compound & symmetry & case & lab value & method & remark & result \\
\hline
monoclinic SnSi4CGe4 & No. 8 & - & - & PET-MAD-S 1.6 (machine-learned potential) & - & heat of formation 0.2 eV per atom \\
orthorhombic Fe2IrNi3B6 & No. 38 & - & - & DFT-PBE & doubtful: it includes the strain energy of another functional's geometry & heat of formation -0.3 eV per atom \\
B2 CoFe & - & under 3 GPa pressure & - & DFT (LDA) & without LO-TO splitting & maximum zone-center phonon frequency (no LO-TO splitting) 242 1/cm \\
WSeS & Cm & - & WSeS (P3m1): optical gap = 1.89 eV (film, 1 layer, 4 K, reflectance contrast and photoluminescence) & HSE06@PBE & - & theoretical band gap Eg 1.4 eV \\
monoclinic GeSi2O6 & No. 5 & under biaxial strain of -2% in the (001) plane & - & rigid-ion Morse (force field) & - & strain energy 2.644 meV per atom; average in-plane normal stress (+ tensile, − compressive) -1.587 GPa \\
rhombohedral InAl2B2N5 & No. 160 & - & - & DFT-r2SCAN & - & electron effective mass m* 0.50 m_0 \\
HfZrC2 & R-3m & - & - & MACE-MPA-0 (machine-learned potential) & - & average volume per atom 13 Å³/atom \\
hexagonal Al5C3N & No. 194 & [0001] axis strained by +2%, remaining dimensions unchanged & unstrained Al5C3N (P63mc): highest zone-centre phonon = 855 cm⁻¹ (powder, Raman backscattering) & DFT-PBEsol & without LO-TO splitting & maximum zone-center phonon frequency (no LO-TO splitting) 794 1/cm \\
orthorhombic PtNiSi2 & No. 26 & - & - & DFT-r2SCAN & - & density of electronic states g(E) within roughly 0.2 eV on either side of the Fermi level 0.220 states/eV per atom \\
trigonal In5GaSb6 & No. 156 & - & - & DFT-PBE & - & heat of formation -0.1 eV per atom \\
tetragonal SrSnO2 & No. 99 & - & - & DFT-PBEsol & doubtful & reciprocal of the direction-averaged inverse hole effective mass 0.658 m_0 \\
Mg2SiO4 & P-3m1 & +2% uniaxial strain along [0001] & unstrained Mg2SiO4 (Pnma): optical gap = 8.4 eV (optical absorption and reflectivity) & HSE06@PBE & - & theoretical lowest direct bandgap 6.458 eV \\